Computed values

ordered Zr₀.₅Ti₀.₅Se₂, 2D slab
functional: RPBE
remark: doubtful: the k-mesh, or the interpolation on it, may be too coarse
E_vac − EF: 5.30 eV

SbFeO₃ in R3m, No. 160
functional: PET-OMat-S (machine-learned potential)
cell volume per atom: 13.8 Å^3/atom

ZrMnO₃ in R3̄, No. 148
functional: PBE+U
net magnetization: 0.00 μB/atom

MgHf in R-3m
functional: DFT-PBEsol
min. optical phonon freq. at Γ (imag. as negative): 108.4 cm⁻¹

fluorite-type Ga₂Au
functional: optB88-vdW
K0: 67 GPa

Cu₂SiO₄ in I4₁/amd, No. 141, biaxial ε∥ = +0.8%, (001) plane
functional: DFT (LDA)
net magnetization: 0.00 μB/atom

Ti2NiAl3 in P63/mmc
functional: DFT-PBE
cell volume per atom: 14.9 Å^3/atom

NiTi₃Si₈ in Pm3̄m, No. 221
functional: DFT (LDA)
remark: without LO-TO splitting
top zone-centre optical mode: 436 cm⁻¹

WMoO6 in Pm, +1.2% uniaxial strain along [010]
functional: rVV10
remark: without LO-TO splitting
top zone-centre optical mode: 1001 cm⁻¹

A-La₂O₃
functional: DFT-PBEsol
lattice parameter along the a axis: 3.905 angstrom
lattice constant c: 6.036 angstrom
crystal density: 6.789 g/cm³
mean nearest-neighbour distance: 2.418 angstrom
minimum distance from La to any other atom: 2.348 angstrom
experiment: a = 3.94, c = 6.14 Å (D5_2 type), density = 6.51 g/cm³ (hexagonal, X-ray)

ZnBi₃N in Pm3̄m, No. 221
functional: DFT-PBE
electronic DOS in a window of about ±0.2 eV centered on the Fermi energy: 0.528 states/eV per atom

Sn₂Ge₅Si₅ in P3m1, No. 156
functional: PBE0
remark: doubtful: the step to a band edge, which was taken from another method's bands, may not hold here
calculated smallest direct gap: 0.732 eV

Li4Fe2SiGe in P-3m1
functional: DFT-PBE
heat of formation: -0.04 eV atom⁻¹

SbI₃, 2D slab
functional: DFT-PBEsol
min. optical phonon freq. at Γ (imag. as negative): 28.40 cm⁻¹

NaInS in P4/mmm, No. 123
functional: DFT-PBE
min. optical phonon freq. at Γ (imag. as negative): -42.40 cm⁻¹

MoCr₃O₁₂ in I4mm, No. 107, at the lattice parameters of W₃MoO₁₂
functional: DFT (LDA)
remark: doubtful
calculated bandgap: 0.00 eV

MgKAs in P4/nmm, No. 129
functional: PW91
remark: without LO-TO splitting
top zone-centre optical mode: 304 cm⁻¹

GeSiO4 in Cmmm, -1% uniaxial strain along [100]
functional: DFT (r2SCAN)
calculated smallest direct gap: 3.466 eV

cubic perovskite TiMgO₃
functional: SevenNet-l3i5 (machine-learned potential)
min. optical phonon freq. at Γ (imag. as negative): -281.7 cm⁻¹

GaW₄S₈ in F4̄3m, No. 216
functional: DFT-PBE
lattice parameter along the a axis: 9.810 angstrom
crystal density: 7.468 g/cm³
mean nearest-neighbour distance: 2.351 angstrom

InAs in C2/m, No. 12
functional: DFT-PBEsol
cell volume per atom: 21.9 Å^3/atom
experiment: InAs (F-43m): volume = 27.79 Å³/atom (diffraction)

SnZnCu₂S₃Se in C2, No. 5
functional: SevenNet-l3i5+D3(BJ) (machine-learned potential)
K0: 71 GPa

Ag2ZnSiSe4 in P-3m1
functional: PBE+D3(BJ)
electronic DOS in a window of about ±0.2 eV centered on the Fermi energy: 0.419 states/eV per atom

TiHfO4 in F-43m, +1% biaxial strain in the (001) plane
functional: DFT (r2SCAN)
E(ε) − E(0): 0.992 meV/atom
mean biaxial stress (tension positive): 0.596 GPa

TiHfBiKO₆ in F4̄3m, No. 216
functional: DFT (r2SCAN)
min. optical phonon freq. at Γ (imag. as negative): -262.9 cm⁻¹

ordered W₀.₂₅Mo₀.₇₅SSe in P3m1, No. 156, biaxial ε∥ = +1%, (0001) plane
functional: optB88-vdW
calculated bandgap: 0.34 eV

Mo in P6₃/mmc, No. 194
functional: MACE-MPA-0 (machine-learned potential)
remark: without LO-TO splitting
top zone-centre optical mode: 218 cm⁻¹

ordered Hf₀.₂₅Zr₀.₅Ti₀.₂₅O₂ in Cmm2, No. 35, biaxial ε∥ = -4.5%, (001) plane
functional: DFT-PBEsol
cell volume per atom: 11.3 Å^3/atom

GaIn₅As₆ in Cm, No. 8, +3.6% (001) biaxial strain, out-of-plane dimension fixed
functional: hybrid DFT (HSE06)
remark: doubtful: the gap is so narrow that the bands may be crossed or inverted
calculated bandgap: 0.12 eV

BeBa₂O₃ in Cmce, No. 64
functional: MACE-MPA-0 (machine-learned potential)
heat of formation: -2.67 eV atom⁻¹

Ga3Al in P4/mmm
functional: PBE+SOC
remark: doubtful
⟨vF⟩: 11.46 10⁵ m/s

ordered Hf₀.₂₅Zr₀.₇₅O₂ in P4̄m2, No. 115, biaxial ε∥ = -4.5%, (001) plane
functional: HSE06@PBE
calculated bandgap: 6.35 eV